1. Co3Ge (space group Pm-3m): PET-OMat-S (machine-learned potential) volume 11.4 Å³ per atom
2. cubic indium mononitride: r²SCANh volume 15.5 Å³ per atom [experiment: InN (P63mc): volume = 15.39 Å³/atom (diffraction)]
3. PbGeSi2O8 (space group Immm): WC volume 9.9 Å³ per atom
4. Fe8B3C (space group P422): PBEsol volume 8.5 Å³ per atom
5. SnGe6Si (space group P3m1), at 0.5 GPa: r2SCAN volume 23.7 Å³ per atom
6. InGa2AsP2 (space group I-4m2): r2SCAN volume 22.8 Å³ per atom
7. TiPd2 (space group I4/mmm): EAM (force field) (remark: doubtful: it relaxed to a cell whose proportions differ from the given one's by over 8%) volume 16.3 Å³ per atom
8. Nd2Ni2Ga (space group Immm): r2SCAN volume 19.4 Å³ per atom
9. InAlSSe (space group Pm): rVV10 volume 26.4 Å³ per atom
10. MgPb2Se3 (space group P-3m1), +2.4% biaxial strain in the (0001) plane: PBEsol volume 26.3 Å³ per atom
11. ordered Ge0.5Si0.5C (space group P-4m2), pressure: 2 GPa: r2SCAN volume 11.0 Å³ per atom
12. Sn2HgO2Cl2 (space group C2/m): LDA (remark: doubtful: it relaxed to a cell whose proportions differ from the given one's by over 8%) volume 19.6 Å³ per atom
13. K3Ga3S3Te2Se (space group P31m): r²SCAN+D3(BJ) volume 28.3 Å³ per atom
14. CaYB4 (space group P6/mmm): revTPSS volume 12.1 Å³ per atom
15. Zr2SnN (space group P63/mmc): HSE12s volume 17.1 Å³ per atom
16. Mg2Sc2Cu (space group I4/mmm): r2SCAN volume 20.7 Å³ per atom
17. TaMoVCrC2 (space group P4mm): HSE06 volume 11.3 Å³ per atom
18. HfCoNiSi3 (space group R3m), pressure: 8 GPa: r²SCAN-L volume 13.9 Å³ per atom
19. mercury indium selenide (space group P-42m): PBEsol volume 28.3 Å³ per atom [experiment: HgIn2Se4 (I-4): volume = 28.00 Å³/atom (diffraction)]
20. ordered Hf0.5Zr0.5Pd2 (space group Cmmm): HISS volume 17.0 Å³ per atom
21. δ-Al3Ni2 (space group P-3m1), -3% uniaxial strain along [11-20]: HSE06 volume 13.3 Å³ per atom
22. zinc-blende strontium monoxide: AFQMC volume 21.7 Å³ per atom [experiment: SrO (Fm-3m): volume = 17.18 Å³/atom (diffraction)]
23. Nb3In (space group Pm-3n), -1% (110) biaxial strain: HSE06 volume 18.5 Å³ per atom [experiment: unstrained Nb3In (Pm-3n): volume = 18.64 Å³/atom (diffraction)]
24. Rh2AgGe (space group P4/mmm): PBEsol volume 14.4 Å³ per atom
25. TaNbSn (space group I4mm): PET-OMat-S (machine-learned potential) volume 19.3 Å³ per atom
26. Ca2VI6 (space group P-31m): r²SCAN+D3(BJ) volume 37.9 Å³ per atom
27. LaTaO4 (space group Cmc21), +2% uniaxial strain along [010]: r2SCAN volume 13.9 Å³ per atom [experiment: unstrained LaTaO4 (Cmc21): volume = 13.61 Å³/atom (diffraction)]
28. zinc aluminum selenide (space group P-42m): LDA volume 23.0 Å³ per atom [experiment: ZnAl2Se4 (I-4): volume = 23.58 Å³/atom (diffraction)]
29. Ca2CuNiIn4 (space group Amm2): PBEsol volume 21.1 Å³ per atom
30. Pd5In (space group P2/m): PET-OMAD-S (machine-learned potential) volume 15.2 Å³ per atom
31. Mg4Te3S (space group P-43m): AM05 volume 30.7 Å³ per atom
32. CaAl2Se4 (space group I-4): PBEsol volume 25.3 Å³ per atom